Calculated properties

We ran rVV10 on monoclinic IrSnSSe₃ (Pm) (remark: without LO-TO splitting) and found that its highest optical phonon frequency at Γ is 275 cm^-1.
We ran r²SCAN on trigonal Ba₃Mn₂FeO₉ (barium manganese iron oxide) (P3m1) (+1.5% biaxial strain in the (0001) plane) and found that its unit-cell edge length a is 5.647 Å, its unit cell dimension c is 6.814 Å, its density is 6.369 g/cm³, its mean nearest-neighbor separation is 2.050 Å, its shortest Fe–neighbor distance in the first coordination shell is 1.897 Å and its longest Fe–X distance (X = first-shell neighbor) is 2.177 Å.
When orthorhombic C₂H₂N₂S (Pnma) (at 8 GPa) is calculated with HSE06+D3(BJ), the theoretical band-gap energy is 2.83 eV.
We ran LDA on L12 TiPd3 (Pm-3m) (-1.2% biaxial strain in the (111) plane) (remark: without LO-TO splitting) and found that its highest optical phonon frequency at Γ is 246 cm^-1.
When trigonal CaCd₂P₂ (calcium cadmium phosphide) (P3̄m1) (-2% biaxial strain in the (0001) plane) is calculated with LDA, the cell volume per atom is 20.4 Å³/atom. Experimentally, unstrained CaCd2P2 (P-3m1) has a volume of 22.28 Å³/atom (diffraction).
We ran LDA on triclinic C₆H₁₂Cl₂HgN₄O₃ (P1̄) (remark: doubtful: it includes the strain energy of another functional's geometry) and found that its ΔEf is -0.60 eV per atom.
We ran PBEsol on triclinic ZnNa₂Br₂I₂ (P1) and found that its ΔEf is -1.21 eV per atom.
When rhombohedral Ba₃W₂O₉ (barium tungsten oxide) (R3̄m) (at 6 GPa) is calculated with r²SCAN, the cell volume per atom is 13.6 Å³/atom. In the lab, Ba3W2O9 (R-3c) at ambient pressure shows a volume of 14.77 Å³/atom (diffraction).
When monoclinic Pd-Ag compound PdAg (P2₁/m) is calculated with MACE-MPA-0 (machine-learned potential), the ΔEf is -0.04 eV per atom.
When tetragonal Zr₃Pt₄P₄ (zirconium platinum phosphide) (I4̄2m) is calculated with r2SCAN+D3(BJ), the hole effective mass mh* harmonically averaged over directions is 0.282 m0.
When FeNi2Ga (P4/mmm) (at 5 GPa) is calculated with PBEsol, the magnetization M is 0.75 μB per atom. As measured, FeNi2Ga (orthorhombic martensite) at ambient pressure has a saturation moment per atom of 0.792 μB (5 K).
We ran r2SCAN+rVV10 on TiSn2S4Se2 (C2/m) and found that its avg. NN distance at the Ti site (6 neighbors) is 2.545 Å.
When MnBeSeTe (P3m1) is calculated with PBEsol, the electronic DOS in a window of about ±0.4 eV centered on the Fermi energy is 0.531 states/eV per atom, the spin polarization near the Fermi level is -68.25 % and the maximum spin magnetic moment on a single atom is 4.227 μB.
When monoclinic C₆H₇NO₃ (P2₁/m) is calculated with rVV10, the min. optical phonon freq. at Γ (imag. as negative) is 45.42 cm^-1.
We ran HSE06 on Fe3Si (Fm-3m) (-1.2% uniaxial strain along [001]) (remark: doubtful) and found that its cell volume per atom is 12.2 Å³/atom. In experiments on unstrained Fe3Si (Fm-3m), the volume is 11.24 Å³/atom (diffraction).
When monoclinic C₂₈H₂₂O₂S₄ (P2₁/c) (at 1 GPa) is calculated with LDA, the hole effective mass mh* harmonically averaged over directions is 1.350 m0.
When RuCo2IrRh2Al6 (Fmm2) is calculated with r²SCAN, the density is 8.537 g/cm³, the mean nearest-neighbor separation is 2.510 Å, the unit-cell edge length a is 5.870 Å, the b lattice parameter is 11.74 Å and the unit cell dimension c is 17.59 Å.
We ran r²SCAN on tetragonal Sr-Ag-Au-Ga compound SrAg₂AuGa₄ (I4/mmm) (+1.2% uniaxial strain along [001]) and found that its electronic DOS in a window of about ±0.4 eV centered on the Fermi energy is 0.377 states/eV per atom and its σ (uniaxial, tension positive) is 0.402 GPa.
We ran r²SCAN on monoclinic Cd₅HgO₆ (cadmium mercury oxide) (C2/m) (+1.6% biaxial strain in the (001) plane) and found that its cell volume per atom is 13.6 Å³/atom.
When trigonal Sr₃Ga₃Ge₂TaO₁₄ (P321) (+1% biaxial strain in the (0001) plane) is calculated with HSE06, the theoretical band-gap energy is 5.32 eV.
We ran PBEsol on rhombohedral MoCo₃Si₄ (molybdenum cobalt silicide) (R3) (-3% biaxial strain in the (10-10) plane) and found that its cell volume per atom is 11.3 Å³/atom.
When cubic CsNaMnH₆ (cesium sodium manganese hydride) (F4̄3m) is calculated with PBEsol, the average electron effective mass is 2.69 m0.
We ran BEEF-vdW on orthorhombic La-Lu-Co-Sn compound La₃LuCo₄Sn₂ (Amm2) (at 1.5 GPa) (remark: doubtful) and found that its cell volume per atom is 21.4 Å³/atom.
We ran MACE-MPA-0 (machine-learned potential) on tetragonal Ni-Cu-Zn compound Ni₄Cu₃Zn (I4/mmm) (-0.8% biaxial strain in the (100) plane) and found that its strain energy Es is 1.476 meV/atom and its average in-plane normal stress (+ tensile, − compressive) is -2.597 GPa.